First-principles data

[a Pourbaix diagram (r2SCAN+U, with tabulated energies of ions and oxides)] Cu1 Mn1 O6 Te1 (space group Pnn2), pH: 7: dissolved plus gaseous atom fraction on an O- and H-free basis (pH = 7, E = 1.23 V) = 0.0 %, volume of O-bearing solid corrosion products normalized to the volume of material consumed (pH 7, 1.23 V) = 0.0